DFT results

* Hf1 P1 Tc1 in No. 62: DFT (PBE) formation energy -0.96 eV atom⁻¹
* 2H-YCuO2 in P63/mmc: HSE06 hybrid DFT formation energy -2.53 eV atom⁻¹
* Lu1 Te2 Tl1 in No. 166: r2SCAN+rVV10 formation energy -1.16 eV atom⁻¹
* Ru2 Y1 in No. 227: r2SCAN meta-GGA formation energy -0.29 eV atom⁻¹
* niobium(V) oxynitride in No. 29: r2SCAN meta-GGA formation energy -1.95 eV atom⁻¹
* cubic nickel diphosphide in No. 205: r2SCAN+rVV10 formation energy -0.45 eV atom⁻¹; vs experiment: NiP2 (C2/c): formation enthalpy -30.9 kcal/mol (298 K)
* Ag1 Cl5 Ga1 in No. 5: r2SCAN+rVV10 formation energy -1.02 eV atom⁻¹
* Be3 Pd2 Sc1 in No. 191: DFT (PBEsol) formation energy -0.53 eV atom⁻¹
* Hf1 Os3 Ti2 in No. 164: r2SCAN meta-GGA formation energy -0.75 eV atom⁻¹
* N1 Nb2 Se2 in No. 164: r2SCAN+D4 formation energy -1.08 eV atom⁻¹
* Ca2 I2 Mg1 Te2 in No. 166: HSE06+D3 formation energy -1.61 eV atom⁻¹
* Cs1 Ru2 Sb2 in No. 139: r2SCAN meta-GGA formation energy -0.23 eV atom⁻¹
* L12 TiPt3 in No. 221: r2SCAN meta-GGA formation energy -0.92 eV atom⁻¹
* Ag2 Ba1 S4 Ti1 in No. 121: r2SCAN meta-GGA formation energy -1.26 eV atom⁻¹
* NaTaO3 in R-3c: r2SCAN+rVV10 formation energy -2.93 eV atom⁻¹; vs experiment: NaTaO3 (orthorhombic perovskite, Pnma): formation enthalpy -1378 kJ/mol (powder, 298 K, oxide melt solution calorimetry with thermochemical cycle)
* Au1 Bi1 Br2 Se1 in No. 63: r2SCAN+D4 formation energy -0.44 eV atom⁻¹